DFT results

Formula, Symmetry, System, expt., Functional, Remark, Result
hexagonal TaSi2, -, "(0001) slab, film thickness 8.8 Å", TaSi2 (P6222): work function = 4.71 eV (298 K), GGA-PBE, -, work function φ 4.20 eV
monoclinic SnSSe, C2/m, "sheet, 2-layer stack", -, r²SCAN+rVV10, -, electron affinity χ 5.29 eV
tetragonal NbAs, I41md, "(1 1 0) slab, film thickness 3.6 Å", -, HSE03, -, work function φ 4.48 eV
MgCd5S3Te3, Pm, "Al substituting for Cd (site 4 of 5), 20% Al", -, PBE+D3(BJ), -, calculated largest energy gap near the Fermi level 0.853 eV; calculated energy separation between the highest filled and lowest empty states 0.000 eV
monoclinic Nb2S5, C2, "(1 0 0) slab, film thickness 19.5 Å", -, GGA-PBE, -, valence band maximum below the vacuum level 6.29 eV
MgZnO2, P4/mmm, "(110) surface, 8.4 Å film", -, LDA, -, valence band maximum below the vacuum level 4.75 eV
orthorhombic CdSnAsP, I212121, -, -, r²SCAN+D3(BJ), doubtful: it includes the strain energy of another functional's geometry, CdSnP2–CdSnAs2 mixing energy (I-42d endmembers as reference) 4.039 meV/atom
rocksalt AgCl, -, "(0 0 1) slab, film thickness 10.9 Å", "bulk AgCl (Fm-3m): smallest direct gap = 5.1 eV (roughly, at an unstated temperature, from the absorption edge)", TPSS, -, calculated lowest direct bandgap 2.318 eV
trigonal NbSi2C3, P3m1, -, -, MACE-MPA-0 (machine-learned potential), -, K0 181 GPa
monoclinic Pt2GeSi, P21/c, "(0 0 1) slab, film thickness 11.0 Å", -, r²SCAN+rVV10, -, work function φ 5.03 eV
monoclinic HfTiS4, Pc, "point defect Hf_Ti⁰, vs. pure elements, 24 atoms/cell", -, GGA-PBEsol, doubtful: it includes the strain energy of another functional's geometry, defect formation enthalpy ΔHf -1.07 eV
tetragonal LiGe, I41/a, "(1 1 0) slab, film thickness 3.5 Å", -, GGA-PBEsol, doubtful: it includes the strain energy of another functional's geometry, surface energy 0.69 J m-2
InAlO3, R3c, -, -, HSE06, -, calculated Eg 4.09 eV
rhombohedral Co3Ni2Si10, R-3m, "point defect Au_Ni, with 16.7% gold", -, r²SCAN, -, density of states within about 0.4 eV of the Fermi energy 0.203 states/eV per atom
ferroelectric LiTaO3, -, "(11-20) slab, film thickness 7.7 Å", -, RPBE, doubtful: it includes the strain energy of another functional's geometry, surface energy 1.15 J m-2
NbMoN2, P-6m2, -, -, SevenNet-l3i5 (machine-learned potential), -, K0 321 GPa
L21 Co2FeAl, -, "point defect Ga_Fe, substituted fraction x = 1/8", -, LDA, -, density of states within about 0.4 eV of the Fermi energy 0.573 states/eV per atom; net spin magnetization integrated over the cell 34.05 Bohr magnetons; largest local spin magnetic moment μ_spin 2.633 Bohr magnetons
monoclinic Ag2CuSn, Pm, -, -, GGA-PBEsol, -, lowest zone-center optical phonon frequency (negative if imaginary) 57.09 cm-1
TaW2, P-3m1, "(10-10) surface, 15.8 Å film", -, PET-MAD-S 1.6 (machine-learned potential), -, surface energy 3.52 J m-2
orthorhombic Ti2IrNiGe2, Pmn21, "(1 0 0) slab, film thickness 3.9 Å", -, GGA-PBE, -, average nearest-neighbour interatomic distance 2.452 Å; distance between the top and bottom atomic planes of the slab 3.023 Å; shortest interatomic distance d_min 2.420 Å
orthorhombic Re3N, Amm2, "point defect W_Re (12-fold site), doped at 1 in 24, biaxially strained by +3% in the (11-20) plane", -, LDA, -, density of states within about 0.4 eV of the Fermi energy 0.481 states/eV per atom
Au3Cd2, C2/m, "(001) surface, 9.5 Å film", -, GGA-PBE, doubtful: it includes the strain energy of another functional's geometry, surface energy 0.64 J m-2
tetragonal CaSnF2I2, P4mm, "sheet, 2-layer stack", -, HSE06@PBE, -, calculated lowest direct bandgap 2.836 eV
monoclinic TaNb3N4, Cm, -, -, r²SCAN, -, a-axis length 7.699 Å; b-axis lattice constant 2.949 Å; c-axis length 7.699 Å